PBEsol run on Al1 Ga1 N5 Sc1 Y2 (space group Cm) finished: volume = 11.8 Å³ per atom
AM05 run on ε-FeSi-type NiSi finished: volume = 11.1 Å³ per atom; vs observed: NiSi (Pnma): volume 12.10 Å³/atom (diffraction)
LDA run on Au4 Ba1 Ga1 (space group P6/mmm) finished: volume = 22.0 Å³ per atom
r2SCAN run on Nb1 Si4 W1 (space group Cmmm) finished: volume = 14.0 Å³ per atom
PBEsol run on Cd2 Ge1 O6 Sn1 (space group R3) finished: volume = 11.4 Å³ per atom
PBE run on Be2 Ca1 Ge2 (space group P4/nmm) finished: volume = 16.2 Å³ per atom; vs observed: volume 16.03 Å³/atom (diffraction)
PET-OMAD-S+D3(BJ) (machine-learned potential) run on Zr3SSe5 (space group Cm) finished: volume = 22.3 Å³ per atom
PET-MAD-S 1.6+D3(BJ) (machine-learned potential) run on SnF4 (space group I4/mmm) finished: volume = 13.0 Å³ per atom; vs observed: volume 13.01 Å³/atom (diffraction)
rigid-ion Morse (force field) run on tetragonal perovskite SrZrO₃ finished: volume = 14.1 Å³ per atom; vs observed: SrZrO3 (Pnma): volume 13.79 Å³/atom (diffraction)
PBEsol run on Ca2MgP2O8 (space group R-3m) finished: volume = 10.9 Å³ per atom
r2SCAN run on CaCu5-type LaCu5 (space group P6/mmm) finished: volume = 15.6 Å³ per atom
r2SCAN+D3(BJ) run on KRb3Se2Br6Cl6 (space group R3m) finished: volume = 29.6 Å³ per atom